Within r²SCAN, Zr4Si2CN (space group P-3m1) (remark: without LO-TO splitting) is found to have a highest zone-center phonon of 554 cm⁻¹. Ba2LuVO6 (space group Fm-3m) (on the lattice of Ba2ScVO6) was studied in MGGAC, where its calculated smallest direct gap equals 2.146 eV. Zr3PtS3Se5 (space group P3m1) was studied in r2SCAN+rVV10 (remark: doubtful), where its lattice constant c equals 23.49 Å. Within HSE03, Fe3GaSi2 (space group P6/mmm) (-1.6% biaxial strain in the (0001) plane) is found to have a calculated band gap of 0.00 eV. Fr2CsCuF6 (space group Fm-3m) was studied in LAK, where its magnetic moment equals 0.20 μB per atom. Within PET-OMat-S (machine-learned potential), ordered AlP0.75As0.25 (space group I-42m) (-1.2% uniaxial strain parallel to [001]) is found to have a mean lattice thermal conductivity at 300 K of 40.79 W/(m K), a lattice thermal conductivity across the c axis at 300 K of 42.49 W/(m K), a lattice thermal conductivity along the c axis at 300 K of 37.39 W/(m K) and a mean lattice thermal conductivity at 300 K with a single isotope of each element of 40.79 W/(m K). Al2GaB2P5 (space group Cm) was studied in GGA-PBEsol, where its longitudinal speed of sound in a polycrystal equals 8.082 km/s, its transverse speed of sound in a polycrystal equals 4.780 km/s and its elastic Debye temperature equals 620.5 K. Within MACE-MPA-0 (machine-learned potential), Mg2Ta2O7 (space group C2/m) is found to have a volume of 14.1 Å³ per atom. Within RPA@r2SCAN, V2Mn (space group I4/mmm) is found to have a formation energy of -0.24 eV per atom. ordered CdS0.25Se0.5Te0.25 (space group P-4m2) was studied in PET-OMat-S (machine-learned potential), where its formation energy equals -0.57 eV per atom. ordered Mg0.5Cd0.5S0.5Te0.5 (space group P3m1) (+1% uniaxial strain parallel to [0001]) was studied in HSE, where its lowest optical phonon at the zone centre (negative if imaginary) equals 43.49 cm⁻¹. Within PET-MAD-S 1.6 (machine-learned potential), Al3P2As (space group Imm2) is found to have a lowest optical phonon at the zone centre (negative if imaginary) of 116.5 cm⁻¹. Within HSE, Sn3HfO8 (space group P-4m2) (at 2.5 GPa) is found to have a lattice constant a of 3.957 Å, a lattice constant c of 10.35 Å, a density of 6.789 g/cm³, a mean distance to the nearest neighbour of 2.040 Å and a mean distance from the Hf site to its 6 nearest neighbours of 2.079 Å. Within DD-r2SCANH+SOC, HfSn2PtS8 (space group C2/m) (+1.5% biaxial strain in the (100) plane) is found to have a calculated smallest direct gap of 1.958 eV. Within DFT-LDA, CaZrCo2 (space group P4/mmm) is found to have a largest spin moment on one atom of 0.000 μB. Within GGA-PBEsol, ScZrN (space group P-6m2) (+0.75% biaxial strain parallel to (11-20)) is found to have a volume of 15.6 Å³ per atom. Within MEAM (force field), B2 CoFe (space group Pm-3m) (+2.4% biaxial strain in the (110) plane, other dimensions held) is found to have an energy relative to the unstrained cell of 19.86 meV/atom and a mean in-plane stress, positive in tension of 10.61 GPa. Within PET-OMAD-S+D3(BJ) (machine-learned potential), Zn3CdO2S2 (space group C2) (+2% biaxial strain in the (001) plane) is found to have a volume of 16.0 Å³ per atom. Within DFT-LDA, AgZrRuRh (space group F-43m) (constrained to the MgZrRuRh lattice) is found to have a density of states within about 0.2 eV of the Fermi level of 1.055 states/eV per atom and a mean Fermi velocity of 2.614 10⁵ m/s. Within r²SCAN, Sr2HfS4 (space group I4/mmm) (constrained to the Ba2HfS4 lattice) is found to have a calculated band gap of 1.15 eV. Within DD-RSH-CAM, CuInSnSe4 (space group I-4) is found to have a calculated band gap of 1.57 eV. Experimentally, CuInSnSe4 (tetragonal) has a band gap of 0.71 eV. Within GGA-PBEsol, RuGe (space group Pm-3m) is found to have a volume of 13.5 Å³ per atom. Within GGA-PBEsol, ordered Sc0.25Al0.75N (space group R3m) (+1.5% biaxial strain parallel to (0001)) (remark: without LO-TO splitting) is found to have a highest zone-center phonon of 791 cm⁻¹. Ca2InSbO6 (space group C2/m) (-1.6% biaxial strain parallel to (100)) was studied in RS-DDH, where its calculated smallest direct gap equals 5.002 eV. Measurements on unstrained Ca2InSbO6 (P21/c) find a band gap of 4.5 eV (powder, diffuse reflectance). Within r²SCAN, CsBrF6 (caesium hexafluorobromate) (space group R-3m) (remark: doubtful: two programs disagree under PBEsol) is found to have a lowest optical phonon at the zone centre (negative if imaginary) of 41.34 cm⁻¹. Fe4HfSi3 (space group P4/mmm) was studied in HISS, where its elastic constant C44 equals 152.7 GPa, its Poisson's ratio (Hill average) equals 0.240, its longitudinal speed of sound in a polycrystal equals 7.493 km/s, its transverse speed of sound in a polycrystal equals 4.381 km/s and its elastic Debye temperature equals 649.6 K. Within WC, SrAg2Al3 (space group P6/mmm) is found to have a density of states within about 0.4 eV of the Fermi level of 0.298 states/eV per atom. Ra2MgSeO6 (space group Fm-3m) was studied in r²SCAN (remark: doubtful), where its hole mass (harmonic mean over directions) equals 2.343 m_e. BaZrO3 (space group I4/mcm) (+4.5% shear strain between [110] and [001]) was studied in GGA-PBEsol, where its calculated band gap equals 3.12 eV. Experiment gives unstrained BaZrO3 (cubic perovskite, Pm-3m) a band gap of 4.8 eV (powder, UV-visible spectroscopy). Within HSEsol, Pt2CuLi (space group Fm-3m) (on the lattice of Pt2CuZn) is found to have a calculated band gap of 0.00 eV. Ta5MoN6 (space group P-6) was studied in GGA-PBEsol, where its calculated band gap equals 0.00 eV. GdHBr2 (space group P6_3/mmc) was studied in HSE06+D3(BJ), where its elastic constant C33 equals 40.85 GPa, its elastic constant C44 equals 10.77 GPa, its largest spin moment on one atom equals 6.855 μB and its Poisson's ratio (Hill average) equals 0.232.